First-principles data

Formula & Symmetry & System & Functional & Remark & Result & measured \\
\hline
ordered Sn$_{0.4375}$Ge$_{0.125}$Si$_{0.4375}$ & P3m1 & - & GFN1-xTB (tight binding) & without LO-TO splitting & highest zone-center phonon 450 cm-1 & - \\
ordered Ti$_{0.2}$Zr$_{0.8}$O$_{2}$ & I4/mmm & - & MACE-MPA-0 (machine-learned potential) & - & lowest optical phonon at the zone centre (negative if imaginary) -186.3 cm⁻¹ & - \\
PbSi$_{4}$C$_{4}$Sn & P3m1 & - & rev-vdW-DF2 & - & density of states within about 0.2 eV of the Fermi level 0.185 states/eV per atom & - \\
ordered Zr$_{0.25}$Ti$_{0.75}$Si & Pm & - & PBE & doubtful: it includes the strain energy of another functional's geometry & formation energy -0.79 eV/atom & - \\
K2PdCl4 & P4/mmm & +3.6% biaxial strain in the (100) plane & PBEsol & - & energy relative to the unstrained cell 6.073 meV/atom; mean in-plane stress, positive in tension 0.979 GPa & - \\
InSbSTe$_{2}$ & - & two-dimensional (2D) nanosheet & PBE & - & lowest optical phonon at the zone centre (negative if imaginary) 23.50 cm⁻¹ & - \\
VCrSe$_{2}$Te$_{2}$ & P-6m2 & -3% biaxial strain in the (0001) plane & PBE & - & density of states within about 0.2 eV of the Fermi level 0.446 states/eV per atom; spin polarisation near the Fermi level -29.85 %; largest spin moment on one atom 0.744 μB & - \\
YRbS$_{2}$ & R-3m & - & PBE & - & theoretical band gap 2.34 eV & YRbS2 (R-3m): band gap 4.04 eV (doped, band edge in photoluminescence excitation) \\
GaSe & Fm-3m & - & PET-MAD-S 1.6 (machine-learned potential) & doubtful: it includes the strain energy of another functional's geometry & formation energy -0.39 eV/atom & GaSe (P-6m2): formation enthalpy -159 kJ/mol, or -0.824 eV/atom (298 K) \\
Ta$_{2}$O$_{5}$ & Pbam & - & r2SCAN & - & theoretical band gap 3.49 eV & Ta2O5 (phase not stated): band gap 4.0 eV \\
SnS & Pnma & +1% uniaxial strain along [001] & PBEsol & - & lowest optical phonon at the zone centre (negative if imaginary) 36.55 cm⁻¹ & - \\
FeCoPBr & - & two-dimensional (2D) nanosheet, on the lattice of MnFePBr & PBEsol & - & magnetic moment 0.87 μB/atom & - \\
ordered Ni$_{2}$Ge$_{0.5}$Si$_{0.5}$ & Pmn2$_{1}$ & +1% uniaxial strain along [010] & PBEsol & - & lattice constant a 3.730 Å; lattice constant b 5.046 Å; lattice constant c 7.073 Å; density 8.371 g/cm³; mean distance to the nearest neighbour 2.324 Å; shortest distance from Ge to its first shell of neighbours 2.321 Å & - \\
NbSiC$_{2}$ & P3m1 & - & PBEsol & - & density 4.950 g/cm³; mean distance to the nearest neighbour 1.952 Å; lattice constant a 3.195 Å; lattice constant c 5.503 Å; mean distance from the Nb site to its 4 nearest neighbours 2.075 Å & - \\
rock-salt BaS & Fm-3m & +1.5% biaxial strain in the (001) plane & WC & - & hole mass (harmonic mean over directions) 0.538 m_e; energy relative to the unstrained cell 5.226 meV/atom; mean in-plane stress, positive in tension 1.648 GPa & - \\
GeBi$_{3}$SbS$_{7}$ & P3m1 & - & rev-vdW-DF2 & - & volume 24.7 Å³/atom & - \\
D022 Al$_{3}$Ta & I4/mmm & +1% uniaxial strain along [001] & PET-OMat-S (machine-learned potential) & without LO-TO splitting & highest zone-center phonon 348 cm-1 & - \\
HfSiC2 & P63mc & - & MACE-MPA-0 (machine-learned potential) & without LO-TO splitting & highest zone-center phonon 623 cm-1 & - \\
LaYIn2O6 & P3m1 & at 3 GPa & HSE06@PBE & - & theoretical band gap 2.84 eV & - \\
AlInCdO$_{4}$ & R3m & - & PBE & - & volume 12.7 Å³/atom & - \\
Ag$_{3}$W$_{4}$ & Fmm2 & -4.5% uniaxial strain along [001] & SevenNet-l3i5 (machine-learned potential) & - & volume 16.6 Å³/atom & - \\
ScGe2SbTe5 & P3m1 & - & rev-vdW-DF2 & - & volume 29.1 Å³/atom & - \\
ordered Ga$_{0.5}$Al$_{0.5}$ & C2/m & +1% biaxial strain in the (001) plane & r2SCAN & - & longest distance from Al to its first shell of neighbours 3.004 Å; strain normal to the (001) plane -0.658 % & - \\
PdLi$_{2}$H$_{4}$ & I4/mmm & +3% biaxial strain in the (001) plane, other dimensions held & r2SCAN & - & energy relative to the unstrained cell 3.580 meV/atom; mean in-plane stress, positive in tension 2.556 GPa & - \\
Ag4S3 & R-3m & - & PET-OMat-S (machine-learned potential) & - & lowest optical phonon at the zone centre (negative if imaginary) -92.11 cm⁻¹ & - \\
SnSi$_{5}$C$_{6}$ & P3m1 & +1% uniaxial strain along [0001] & HSE06@PBE & - & theoretical smallest direct gap 3.371 eV & - \\
AlB2-type HfB$_{2}$ & P6/mmm & +1.5% uniaxial strain along [0001] & PBEsol & - & lattice constant a 3.117 Å; lattice constant c 3.501 Å; density 11.28 g/cm³; mean distance to the nearest neighbour 2.037 Å; shortest distance from B to its first shell of neighbours 1.800 Å; longest distance from B to its first shell of neighbours 1.800 Å & unstrained HfB2 (C32, P6/mmm): a = 3.14, c = 3.47 Å; unstrained HfB2 (hexagonal, P6/mmm): density 11.2 g/cm³ (theoretical density) \\
rock-salt SnTe & Fm-3m & - & SCAN & - & longitudinal speed of sound in a polycrystal 3.564 km/s; transverse speed of sound in a polycrystal 2.112 km/s; elastic Debye temperature 219.7 K & longitudinal speed of sound 3.23 km/s (298 K), transverse speed of sound 1838 m/s, Debye temperature 139 K (high-temperature constant value) \\
BaCuV2F11 & I4/m & - & PBE+U & - & largest spin moment on one atom 1.280 μB & - \\
Mg$_{4}$GeHfO$_{8}$ & P3m1 & - & HSE06@PBE & - & theoretical smallest direct gap 5.071 eV & - \\
BiCu & R-3m & - & PBEsol & - & density 10.75 g/cm³; mean distance to the nearest neighbour 2.762 Å; lattice constant a 3.888 Å; lattice constant c 9.651 Å; mean distance from the Bi site to its 6 nearest neighbours 2.762 Å & - \\
K$_{10}$N$_{3}$I & P-6m2 & +1.2% uniaxial strain along [0001] & PBEsol & - & lattice constant a 10.36 Å; lattice constant c 5.499 Å; density 1.819 g/cm³; mean distance to the nearest neighbour 2.898 Å; shortest distance from I to its first shell of neighbours 3.988 Å; longest distance from I to its first shell of neighbours 3.988 Å & - \\